Computed values

Calculations on MgCd4Se2Te3 (I-4m2) with WC yield a volume of 30.9 Å³/atom.
With r2SCAN meta-GGA, we obtain for ordered Sn0.5Ge0.5O2 (I-4m2) a volume of 12.0 Å³/atom.
Calculations on TaW5Mo2 (I4/mmm) with HSE06 hybrid DFT yield a volume of 15.9 Å³/atom.
With r2SCAN meta-GGA, we obtain for InAl3N3As (P3m1) a volume of 14.3 Å³/atom.
Calculations on Co3Si (P63/mmc) (+1.2% uniaxial strain along [0001]) with r2SCAN meta-GGA yield a volume of 10.2 Å³/atom.
In the lab, CaSiO3 (P-1) shows a volume of 13.23 Å³/atom (diffraction). Calculations on cubic calcium metasilicate perovskite with HSE06 hybrid DFT yield a volume of 9.1 Å³/atom.
As measured, Ti (P63/mmc) has a volume of 17.66 Å³/atom (diffraction). With SCAN, we obtain for hexagonal close-packed titanium a volume of 17.2 Å³/atom.
With DFT (PBEsol), we obtain for SnSi3CGe3 (Pmm2) a volume of 19.6 Å³/atom.
Calculations on ZrSiNbN3 (P3m1) with vdW-DF3-opt1 yield a volume of 10.1 Å³/atom.
With DFT (PBEsol), we obtain for ordered Hg0.25Zn0.75Te (P3m1) a volume of 29.5 Å³/atom.
Calculations on FrLiHgTeSe (C222_1) with mBEEF yield a volume of 33.0 Å³/atom.
With DFT (PBEsol), we obtain for SrCoAl6 (P4/mmm) a volume of 18.6 Å³/atom.